K$_3$InBr$_4$ (I4/mmm) was studied in MN15-L, where its calculated minimum vertical band gap equals 2.534 eV.
Within DD-r2SCANH, Mg2CdZn2Se5 (R3m) (+1% biaxial strain in the (0001) plane) is found to have a calculated minimum vertical band gap of 2.752 eV.
F (R-3m) (at 6 GPa) was studied in PBEsol+D3, where its calculated minimum vertical band gap equals 1.874 eV.
ordered Ge$_{0.5}$Sn$_{0.5}$Se$_{0.5}$Te$_{0.5}$ (R$\bar{3}$m) was studied in AM05+U+SOC (remark: doubtful: the gap is so narrow that the bands may be crossed or inverted), where its calculated minimum vertical band gap equals 0.140 eV.
Within HSE06 hybrid DFT, CsYRuH6 (F-43m) is found to have a calculated minimum vertical band gap of 3.021 eV and a direction-averaged hole mass m$_h$ (harmonic mean) of 3.269 mₑ.
MgCu$_2$GeSe$_4$ (I$\bar{4}$2m) (under uniaxial strain of -1.5% in the [001] direction) was studied in HSE06 hybrid DFT, where its calculated minimum vertical band gap equals 1.333 eV, its total energy per atom referenced to zero strain equals 0.710 meV atom⁻¹ and its applied uniaxial stress (σ > 0 for tension) equals -0.591 GPa.
AgCuHgSnTe$_4$ (I$\bar{4}$) was studied in HSE06 hybrid DFT, where its calculated minimum vertical band gap equals 0.337 eV and its direction-averaged hole mass m$_h$ (harmonic mean) equals 0.101 mₑ.
Sr$_2$CuInO$_3$Se (P4/nmm) was studied in evGW0@r2SCAN, where its calculated minimum vertical band gap equals 1.514 eV. When it is measured, the band gap is 1.88 eV (powder, diffuse reflectance).
Within HSE06 hybrid DFT, Pb$_2$CdSnSe$_4$ (R3m) is found to have a calculated minimum vertical band gap of 0.566 eV.
Within HSE06 hybrid DFT, ordered Mg$_{0.5}$Zn$_{0.5}$O (P6$_3$mc) (at a pressure of 6 GPa) is found to have a calculated minimum vertical band gap of 3.437 eV. Experimentally, Mg0.5Zn0.5O (alloy, P63mc) has a band gap of 4.5 eV (film).
FrKI$_2$ (R$\bar{3}$m) was studied in DD-r2SCANH, where its calculated minimum vertical band gap equals 6.146 eV.
Within SCAN0, ordered In$_{0.75}$Al$_{0.25}$As (P3m1) is found to have a calculated minimum vertical band gap of 1.755 eV.
PbZrP$_2$O$_8$ (P$\bar{3}$m1) (cell parameters taken from BaZrP$_2$O$_8$) was studied in r2SCAN meta-GGA, where its calculated minimum vertical band gap equals 4.521 eV.
ZnIn$_2$GeN$_4$ (I$\bar{4}$2m) was studied in DFT-LDA, where its calculated minimum vertical band gap equals 0.638 eV.
Within r2SCAN+D3(BJ), Ag$_2$CuAsS$_4$ (I$\bar{4}$2m) is found to have a calculated minimum vertical band gap of 0.529 eV.
Zr$_3$Pt$_4$P$_4$ (I$\bar{4}$2m) was studied in HSE06 hybrid DFT, where its calculated minimum vertical band gap equals 1.262 eV.
Within HSE06 hybrid DFT, Y2Se2Te (Immm) is found to have a calculated minimum vertical band gap of 2.620 eV.
Cu2ZnSiSe2Te2 (C2) was studied in B3PW91, where its calculated minimum vertical band gap equals 1.618 eV.
RuAsP (Pmn2$_1$) ((001) plane strained biaxially by +3%, remaining dimensions unchanged) was studied in HSE06 hybrid DFT, where its calculated minimum vertical band gap equals 1.444 eV.
Within HSE06 hybrid DFT, ordered Hg$_{0.2}$Cd$_{0.6}$Zn$_{0.2}$Te (R3m) is found to have a calculated minimum vertical band gap of 1.043 eV.
Within AM05+U, Cu3VS3Se (R3m) (+1.5% uniaxial strain along [11-20], other dimensions held) is found to have a calculated minimum vertical band gap of 1.617 eV.
Within CAM-B3LYP, Ag2Al2Se2TeS (P1) (at 2 GPa) is found to have a calculated minimum vertical band gap of 5.090 eV.
Within r2SCAN meta-GGA, LiBiOSe (P4/nmm) (-1.5% isotropic strain within the (001) plane) is found to have a calculated minimum vertical band gap of 1.943 eV.
Mg$_2$Hg$_2$Zn$_3$Te$_7$ (R3m) was studied in r2SCAN+rVV10, where its calculated minimum vertical band gap equals 0.841 eV.